{"formula": "fct CoPt", "xc": "DFT-HSE06", "remark": "doubtful: the cell isn't fully relaxed", "mean atomic volume [Å³ per atom]": 14, "measured": "volume = 13.34 Å³/atom (diffraction)"}
{"formula": "W3PN2", "sg": "R32", "xc": "DFT-HSE06", "DOS within ~0.4 eV of EF [states/eV per atom]": 0.450}
{"formula": "tetragonal PtV₂Si₂", "sg": "P4/mbm", "xc": "MACE-MPA-0 (machine-learned potential)", "mean atomic volume [Å³ per atom]": 14}
{"formula": "ZrScRh10", "sg": "C2/m", "xc": "DFT-r2SCAN", "DOS within ~0.4 eV of EF [states/eV per atom]": 1.075}
{"formula": "monoclinic Fr₂Li₃Cl₅", "sg": "C2/m", "xc": "PET-MAD-S 1.6 (machine-learned potential)", "remark": "without LO-TO splitting", "highest-frequency Γ mode without LO–TO splitting [1/cm]": 368}
{"formula": "tetragonal Ag₂GaScS₄", "sg": "I4̄", "xc": "DFT-HSE06", "remark": "doubtful: it includes the strain energy of another functional's geometry", "E_f [eV per atom]": -0.9}
{"formula": "orthorhombic Al₄TiGeO₁₀", "sg": "Amm2", "xc": "DFT-HSE06", "volumetric mass density [g/cc]": 4.048, "mean NN distance [Å]": 1.835, "lattice constant a [Å]": 9.547, "cell parameter along the b axis [Å]": 3.576, "c-axis length [Å]": 9.333, "mean distance between the germanium site and the 6 closest atoms [Å]": 1.906}
{"formula": "orthorhombic La₄Cu₂LiZnSi₄", "sg": "Imm2", "xc": "DFT-r2SCAN", "volumetric mass density [g/cc]": 5.413, "mean NN distance [Å]": 2.701, "lattice constant a [Å]": 4.288, "cell parameter along the b axis [Å]": 16.66, "c-axis length [Å]": 7.449, "mean bond length at the Zn site for 3-fold coordination [Å]": 2.453}
{"formula": "SrZn2F6", "sg": "P-31m", "case": "-1% uniaxial strain along [1-100]", "xc": "DFT-PBEsol", "mean atomic volume [Å³ per atom]": 14}
{"formula": "trigonal CuAsS", "sg": "P3̄m1", "xc": "DFT (LDA)", "DOS within ~0.2 eV of EF [states/eV per atom]": 0.266}
{"formula": "rhombohedral Na₂SiSeO₆", "sg": "R3", "case": "+1.5% equibiaxial strain in (112̄0)", "xc": "GW (G₀W₀@r2SCAN)", "theoretical Eg (direct) [eV]": 6.042}
{"formula": "orthorhombic Mg₂PbSnTe₄", "sg": "Pmm2", "xc": "DFT-r2SCAN", "lowest ω_opt(Γ) (< 0 if imaginary) [1/cm]": -30.64}
{"formula": "trigonal PtPbPO₆", "sg": "P312", "xc": "MACE-MPA-0 (machine-learned potential)", "mean atomic volume [Å³ per atom]": 13}
{"formula": "rhombohedral BaPt", "sg": "R3̄m", "xc": "DFT-r2SCAN", "E_f [eV per atom]": -0.8}
{"formula": "BaMg4Ge3", "sg": "P4/mmm", "xc": "DFT-r2SCAN", "E_f [eV per atom]": -0.5}
{"formula": "monoclinic AgAlSiTe₂Se₂", "sg": "C2", "xc": "DFT-r2SCAN", "ε(0)": 9}
{"formula": "C5As4", "sg": "R3c", "xc": "rVV10", "E_f [eV per atom]": 1.3}
{"formula": "PtPd2", "sg": "Cmcm", "xc": "DFT-r2SCAN", "lowest ω_opt(Γ) (< 0 if imaginary) [1/cm]": 104.8}
{"formula": "hexagonal lanthanum sesquioxide", "case": "-0.75% strain applied along the [11̄00] axis", "xc": "DFT (LDA)", "mean atomic volume [Å³ per atom]": 16, "measured": "unstrained La2O3 (Ia-3): volume = 18.62 Å³/atom (diffraction)"}
{"formula": "Si3C", "sg": "R3m", "xc": "DFT-HSE06", "DOS within ~0.2 eV of EF [states/eV per atom]": 0.126}
{"formula": "monoclinic Cu₂CdSiS₂Te₂", "sg": "C2", "case": "+1% strain applied along the [001] axis", "xc": "DFT (LDA)", "mean atomic volume [Å³ per atom]": 22}
{"formula": "rhombohedral Nb₂WAl₃", "sg": "R3̄m", "xc": "DFT-r2SCAN", "E_f [eV per atom]": -0.2}
{"formula": "ZrSn2N4", "sg": "R3m", "xc": "DFT-PBEsol", "hole effective mass (harmonic mean over directions) [m₀]": 1.227, "Hill-averaged shear modulus GH [GPa]": 82.30, "VRH Young's modulus [GPa]": 215.1, "elastic modulus C11 [GPa]": 314.4, "elastic modulus C12 [GPa]": 132.4}
{"formula": "rhombohedral BaAs₂B₂O₇", "sg": "R32", "xc": "SevenNet-l3i5+D3(BJ) (machine-learned potential)", "mean atomic volume [Å³ per atom]": 13}
{"formula": "monoclinic BeCdSe₂", "sg": "C2", "xc": "DFT-PBEsol", "ε(0)": 10}
{"formula": "MgCdZn2O4", "sg": "P3m1", "xc": "PET-OMat-S+D3(BJ) (machine-learned potential)", "mean atomic volume [Å³ per atom]": 13}
{"formula": "tetragonal CaCuPtSi₂", "sg": "I4̄m2", "case": "-1.2% equibiaxial strain in (001)", "xc": "PET-OMAD-S (machine-learned potential)", "lowest ω_opt(Γ) (< 0 if imaginary) [1/cm]": 113.2}
{"formula": "monoclinic YAgGe₂S₄", "sg": "P2/m", "xc": "DFT (LDA)", "compression modulus [GPa]": 81}
{"formula": "cubic LuSeCl", "sg": "F4̄3m", "xc": "DFT-PBEsol", "me* [m₀]": 0.47}
{"formula": "tetragonal germanium monoarsenide", "xc": "HISS", "theoretical electronic band gap [eV]": 0.0, "measured": "GeAs (monoclinic layered, C2/m): band gap = 0.8 eV (single crystal, 77 K, scanning tunnelling spectroscopy)"}
{"formula": "rhombohedral Sr₂STe", "sg": "R3̄m", "xc": "DFT-HSE06", "theoretical electronic band gap [eV]": 2.3}
{"formula": "rhombohedral NaOsF₆", "sg": "R3̄", "xc": "DFT-PBEsol", "lowest ω_opt(Γ) (< 0 if imaginary) [1/cm]": -70.51}